Experiment gives unstrained Ag3 Sb1 (Pmm2) a volume of 18.69 Å³/atom (diffraction). Within AM05, Ag3 Sb1 [P-6m2, #187] (biaxially strained by -1% in the (0001) plane) is found to have a V/N of 19 Å3/atom.
Within PET-OMat-S+D3(BJ) (machine-learned potential), SrPbHf2O6 [Amm2] is found to have a V/N of 14 Å3/atom.
Ag2 Nb8 O21 [C2/m, #12] was studied in DFT (r2SCAN), where its V/N equals 11 Å3/atom.
In experiments on NbO2 (I41/a), the volume is 11.59 Å³/atom (diffraction). rutile NbO2 was studied in DFT-PBEsol, where its V/N equals 12 Å3/atom.
Pb3 S5 Te1 Zn3 [P3m1, #156] was studied in PET-OMAD-S (machine-learned potential), where its V/N equals 27 Å3/atom.
Measurements on As1 Ga1 (F-43m) find a volume of 22.59 Å³/atom (diffraction). Within CHGNet 0.3.0 (machine-learned potential), As1 Ga1 [R-3m, #166] is found to have a V/N of 25 Å3/atom.
Fe2 Se4 Zn1 [Fd-3m, #227] was studied in PET-OMat-S (machine-learned potential) (remark: not the ground state), where its V/N equals 19 Å3/atom.
Within DFT-PBE, RhCo6Ni5 [P3m1] (+1.6% uniaxial strain along [0001]) is found to have a V/N of 11 Å3/atom.
ordered In0.4Ga0.6Sb [R3m, #160] (biaxially strained by +1% in the (0001) plane) was studied in DFT-PBE, where its V/N equals 33 Å3/atom.
Within GFN1-xTB (tight binding), C5 Hf1 Si4 [I-4, #82] is found to have a V/N of 12 Å3/atom.
Experimentally, Lu1 S1 (Fm-3m) has a volume of 19.21 Å³/atom (diffraction). Within r2SCAN+D3(BJ), Lu1 S1 [P63/mmc, #194] is found to have a V/N of 19 Å3/atom.
ordered NaCl0.5Br0.5 [R-3m, #166] was studied in PBEsol+D3(BJ), where its V/N equals 23 Å3/atom.
C3Si [P-4m2] (-1% biaxial strain in the (001) plane) was studied in RPBE, where its V/N equals 8 Å3/atom.
Within PET-OMat-S (machine-learned potential), C1 Ge3 Si3 Zr1 [Pmm2, #25] is found to have a V/N of 20 Å3/atom.
BC2N [P2221] was studied in MACE-MPA-0+D3(BJ) (machine-learned potential), where its V/N equals 6 Å3/atom.
Within DFT (LDA), MnFe2 [P-3m1] (-3% biaxial strain in the (0001) plane) is found to have a V/N of 9 Å3/atom.
SnSiGe2 [P63mc] (-0.8% biaxial strain in the (0001) plane) was studied in DFT-PBEsol, where its V/N equals 25 Å3/atom.
C1 Na2 Se1 Zn2 [P4mm, #99] was studied in DFT-PBEsol, where its V/N equals 17 Å3/atom.
Within DFT-PBEsol, Ru3Ni [Pmmm] (+2% biaxial strain in the (001) plane) is found to have a V/N of 13 Å3/atom.
Mo4 Nb3 [C2/m, #12] was studied in DFT-PBE, where its V/N equals 17 Å3/atom.
Within CHGNet 0.3.0 (machine-learned potential), NbWO5 [Amm2] is found to have a V/N of 14 Å3/atom.
Within DFT-PBEsol, Al3 As1 P2 [Imm2, #44] is found to have a V/N of 21 Å3/atom.
I6 K2 Li1 Sb1 [Fm-3m, #225] was studied in PET-OMat-S (machine-learned potential), where its V/N equals 43 Å3/atom.
Experiment gives unstrained Sn (I41/amd) a volume of 27.06 Å³/atom (298 K, diffraction). Within CHGNet 0.3.0 (machine-learned potential), white tin (Sn) (biaxially strained by -1.5% in the (001) plane) is found to have a V/N of 30 Å3/atom.